Within DFT-LDA, O6RuSr2Ti in I4/m (+0.8% isotropic strain within the (001) plane) is found to have a density of states within about 0.2 eV of the Fermi energy of 0.390 states/eV per atom, a spin polarization ratio near the Fermi energy of -25.76 % and a max. atomic spin moment m_s of 1.126 μB. Within DFT (PBEsol), hcp Rh in P63/mmc is found to have a density of states within about 0.2 eV of the Fermi energy of 1.645 states/eV per atom. Within r2SCAN meta-GGA, Sr2BiTaO6 in P4/mmm is found to have a density of states within about 0.2 eV of the Fermi energy of 0.088 states/eV per atom. Within r2SCAN meta-GGA, B1 AsIn is found to have a density of states within about 0.2 eV of the Fermi energy of 0.542 states/eV per atom, a mean Fermi velocity ⟨v_F⟩ of 7.884 10⁵ m/s, an isotropic shear modulus μ (Hill approximation) of 32.48 GPa, an isotropic Young's modulus in the Voigt–Reuss–Hill (VRH) scheme of 84.71 GPa, an elastic stiffness c11 of 145.0 GPa and an elastic stiffness c12 of 35.55 GPa. Experiment gives AsIn (F-43m) a shear modulus of 28 GPa and a Young's modulus of 74 GPa. Ag2AuInPd in R3m was studied in DFT (PBEsol), where its density of states within about 0.2 eV of the Fermi energy equals 0.310 states/eV per atom. Within r2SCAN meta-GGA, NbO4V in Cmmm is found to have a density of states within about 0.2 eV of the Fermi energy of 0.405 states/eV per atom, a spin polarization ratio near the Fermi energy of 82.22 % and a max. atomic spin moment m_s of 1.635 μB. Sn3Ge5 in Pmm2 was studied in DFT-LDA, where its density of states within about 0.2 eV of the Fermi energy equals 0.081 states/eV per atom. fluorite-type Al2Cu in Fm-3m was studied in DFT (PBE), where its density of states within about 0.2 eV of the Fermi energy equals 0.283 states/eV per atom, its mean Fermi velocity ⟨v_F⟩ equals 11.37 10⁵ m/s, its isotropic shear modulus μ (Hill approximation) equals 54.14 GPa, its isotropic Young's modulus in the Voigt–Reuss–Hill (VRH) scheme equals 136.9 GPa, its elastic stiffness c11 equals 155.9 GPa and its elastic stiffness c12 equals 67.05 GPa. Experimentally, Al2Cu (I4/mcm) has a shear modulus of 41.4 GPa (4.2 K, ultrasonic pulse-echo) and a Young's modulus of 110 GPa. beta-AlLi was studied in DFT-LDA, where its density of states within about 0.2 eV of the Fermi energy equals 0.171 states/eV per atom and its mean Fermi velocity ⟨v_F⟩ equals 5.271 10⁵ m/s. TaWN2 in P3m1 (-1.6% biaxial strain in the (0001) plane) was studied in DFT (PBE), where its density of states within about 0.2 eV of the Fermi energy equals 0.628 states/eV per atom, its elastic strain energy equals 6.283 meV atom⁻¹ and its avg. in-plane stress (+ = tension) equals -4.992 GPa. Within r2SCAN+rVV10, BN2Sb in P-6m2 is found to have a density of states within about 0.2 eV of the Fermi energy of 0.510 states/eV per atom and a mean Fermi velocity ⟨v_F⟩ of 5.469 10⁵ m/s. Al2Ba3Sn2 in Immm was studied in MS2, where its density of states within about 0.2 eV of the Fermi energy equals 0.353 states/eV per atom. AsPt5Tl in P4/mmm was studied in r2SCAN meta-GGA, where its density of states within about 0.2 eV of the Fermi energy equals 0.178 states/eV per atom. TiTa2CN2 in P-3m1 was studied in DFT (PBEsol), where its density of states within about 0.2 eV of the Fermi energy equals 0.400 states/eV per atom, its direction-averaged Drude plasma frequency equals 8.309 eV, its Drude plasma frequency for light polarized in the basal plane equals 8.304 eV, its intraband plasma frequency ω_p (E ∥ c) equals 8.319 eV, its bulk resistivity × MFP, directional mean equals 6.068 10⁻¹⁶ Ω m² and its basal-plane ρλ equals 6.046 10⁻¹⁶ Ω m². Within PW91, Ti2VPtAl4 in Pmmm (at 4 GPa) is found to have a density of states within about 0.2 eV of the Fermi energy of 0.627 states/eV per atom, a spin polarization ratio near the Fermi energy of 48.98 % and a max. atomic spin moment m_s of 0.984 μB. Within r2SCAN+rVV10, Se2TaTe2W in P3m1 is found to have a density of states within about 0.2 eV of the Fermi energy of 0.499 states/eV per atom.